crystal	space group	case	theory	calculated electronic band gap [eV]	expt.
InGaSe2	P63mc	sheet, 4 layers	DFT-LDA	0.5	-
GaInO3 (11-20)	No. 161	10.5 Å thin film	HSE06@PBE	3.0	bulk GaInO3 (β-Ga2O3 type, C2/m): band gap 3.3 eV (approximate)
rocksalt tin telluride (001)	No. 225	6.3 Å thin film	LDA+SOC	0.4	bulk SnTe (rock salt, Fm-3m): band gap 0.18 eV
SiSn (100)	No. 25	10.7 Å slab, dangling bonds saturated with H	HSE06 hybrid DFT	1.5	-
Ga2AlNAs2	I-4m2	(100) surface, 5.7 Å film	rev-vdW-DF2	0.0	-
Ru	Fm-3m	(001) surface, 15.2 Å film	DFT (PBEsol)	0.0	bulk Ru (hexagonal, P63/mmc): band gap 0 eV (a metal, no gap)
tungsten disulfide (WS2)	No. 194	two-dimensional crystal, N = 2 layers	DFT-LDA	1.3	WS2 (P63/mmc): band gap 2.38 eV (nanostructure, 1 layer, 300 K, scanning tunnelling spectroscopy)
antimony trisulfide (Sb2S3)	-	two-dimensional crystal	PBE0@PBE	2.5	-
SnCs2GeBr6	No. 123	-	HSE06 hybrid DFT	0.3	SnCs2GeBr6 (alloy, Pm-3m): band gap 1.9 eV (diffuse reflectance)
B1 barium telluride (110)	-	4.9 Å thin film	HSE06 hybrid DFT	3.1	-
TiZrHf2S8	No. 10	two-dimensional crystal, number of layers: 1	r²SCAN+D3(BJ)	1.0	-
CuAl2-type NiTa2	-	-	DFT (PBE)	0.0	band gap 0 eV (C16, a metal, no gap)